Simulation summary

| compound | symmetry | case | method | theoretical E_gap [eV] | lab value |
|---|---|---|---|---|---|
| rhombohedral perovskite potassium niobate | - | - | r2SCAN | 2.74 | - |
| orthorhombic CsSe3V | C222_1 | - | r2SCAN+SOC | 0.00 | - |
| rhombohedral GaIn3N5Y | R3m | - | r2SCAN+rVV10 | 0.59 | - |
| cubic trivanadium silicide | Pm-3m | - | AM05 | 0.00 | V3Si (Pm-3n): band gap 0 eV (a metal, no gap) |
| trigonal Br6NaRb2Rh | P-3m1 | - | HSE06 | 3.07 | - |
| orthorhombic CNVW3 | Imm2 | -3% biaxial strain in the (010) plane | PBEsol+DMFT | 0.00 | - |
| tetragonal ordered Mg0.25Zn0.75O | P-4m2 | on the lattice of CdZn3O4 | HSE06 | 2.69 | Mg0.25Zn0.75O (alloy, P63mc): band gap 3.83 eV (film, optical absorption) |
| hexagonal Br2HY | P6_3/mmc | - | B3PW91 | 4.97 | - |